Calculated properties

Ni3V2O8 (Cmce)
functional: vdW-DF3-opt2
length of lattice vector a: 5.860 angstrom
cell parameter along the b axis: 11.379 angstrom
lattice constant c: 8.171 angstrom
experiment: a = 5.906, b = 11.38, c = 8.24 Å (diffraction, on the paper's own axes)

C14 TiCr2
functional: RPBE
isotropic shear modulus: 70.9 GPa
tensile modulus (isotropic): 189 GPa
Poisson's ratio (polycrystalline average): 0.331
elastic constant C11: 299 GPa
elastic constant C12: 129 GPa
elastic constant C13: 135 GPa

magnesite (MgCO3) (R-3c)
functional: GGA-PBE
length of lattice vector a: 4.687 angstrom
lattice constant c: 15.228 angstrom
experiment: a = 4.633, c = 15.016 Å (magnesite, synthetic)

Zn2MoO4(TeO3) (P2_1), with r2SCAN cell and atomic positions
functional: PBE0
calculated Eg: 5.55 eV

BaCoF4 (Cmc21)
functional: r2SCAN+rVV10
ΔEf: -3.26 eV/atom

KBO2 (R-3c)
functional: GGA-PBEsol
cell volume per atom: 14.1 Å³ per atom
experiment: volume = 14.37 Å³/atom (diffraction)

IrAs3 (Im-3)
functional: revTPSS
cell volume per atom: 19.1 Å³ per atom
experiment: volume = 18.97 Å³/atom (diffraction)

InVO4 (Cmcm)
functional: r2SCAN0
isotropic shear modulus: 49.3 GPa
tensile modulus (isotropic): 126 GPa
Poisson's ratio (polycrystalline average): 0.281
elastic constant C11: 236 GPa
elastic constant C12: 76.2 GPa
elastic constant C13: 84.5 GPa